Computed values

DFT (PBE) run on CoAl5 in P4/mmm finished: mean atomic volume = 15 A^3/atom
rev-vdW-DF2 run on ZrTi2N3 in P-3m1, uniaxial [0001] strain of +0.75% finished: mean atomic volume = 10 A^3/atom
PBE+D3(BJ) run on rock-salt rubidium bromide in Fm-3m, (001) in-plane biaxial strain of -1% finished: mean atomic volume = 40 A^3/atom; vs lab value: unstrained RbBr (Fm-3m): volume 40.65 Å³/atom (diffraction)
DFT (PBEsol) run on LuTa3O9 in P2_1/m, (100) in-plane biaxial strain of -2.25% finished: mean atomic volume = 12 A^3/atom
DFT (PBEsol) run on TaCrP8 in C2 finished: mean atomic volume = 16 A^3/atom
PET-OMAD-S (machine-learned potential) run on AgYO2 in P6_3/mmc, (11-20) in-plane biaxial strain of -1% finished: mean atomic volume = 16 A^3/atom
PET-MAD-S 1.6+D3(BJ) (machine-learned potential) run on In2GaAlP4 in R3m, -1.2% uniaxial strain along [11-20] finished: mean atomic volume = 23 A^3/atom
DFT (PBEsol) run on TiN (titanium nitride) finished: mean atomic volume = 9 A^3/atom; vs lab value: volume 9.49 Å³/atom (diffraction)
SevenNet-0 (machine-learned potential) run on ordered Hf0.25Zr0.75Se2 in P-42m finished: mean atomic volume = 24 A^3/atom
GFN1-xTB (tight binding) run on ordered W0.5Mo0.5S1.5Se0.5 in Cm, (100) in-plane biaxial strain of -3% (remark: doubtful: it relaxed to a cell whose proportions differ from the given one's by over 8%) finished: mean atomic volume = 17 A^3/atom
PET-OMAD-S (machine-learned potential) run on Ba2NbSnO6 in P4/mmm, at 5 GPa finished: mean atomic volume = 14 A^3/atom
DFT (r2SCAN) run on Si3As4 in P31c finished: mean atomic volume = 23 A^3/atom
r2SCAN+D3(BJ) run on CuAu-ordered GaAs0.5P0.5 in P-4m2, (001) in-plane biaxial strain of -1.5% finished: mean atomic volume = 21 A^3/atom
PET-OMat-S (machine-learned potential) run on ordered In0.75Ga0.25N in P3m1, uniaxial [0001] strain of -0.8% finished: mean atomic volume = 15 A^3/atom
DFT (PBE) run on NbW in Pm-3m finished: mean atomic volume = 17 A^3/atom
GFN1-xTB (tight binding) run on rock-salt indium nitride in Fm-3m finished: mean atomic volume = 14 A^3/atom; vs lab value: InN (P63mc): volume 15.39 Å³/atom (diffraction)
PET-OMAD-S (machine-learned potential) run on Ti6AlSiC4 in P-6m2 finished: mean atomic volume = 12 A^3/atom
MACE-MPA-0 (machine-learned potential) run on Li6CdO4 in P4_2/nmc finished: mean atomic volume = 10 A^3/atom
DFT (r2SCAN) run on AuInSn2 in P-6m2 finished: mean atomic volume = 26 A^3/atom
GFN1-xTB (tight binding) run on CuPt-ordered In0.5Al0.5P in R3m finished: mean atomic volume = 24 A^3/atom
MACE-MPA-0 (machine-learned potential) run on Zr2Te3 in R-3, +0.5% uniaxial strain along [0001] finished: mean atomic volume = 29 A^3/atom
MEAM (force field) run on Fe2CoNi in P4/mmm (remark: doubtful: it relaxed to a cell whose proportions differ from the given one's by over 8%) finished: mean atomic volume = 11 A^3/atom
DFT (PBEsol) run on SbAlO3 in R3m finished: mean atomic volume = 11 A^3/atom
DFT (PBEsol) run on CaGa2 in P6_3/mmc, at p = 1 GPa finished: mean atomic volume = 20 A^3/atom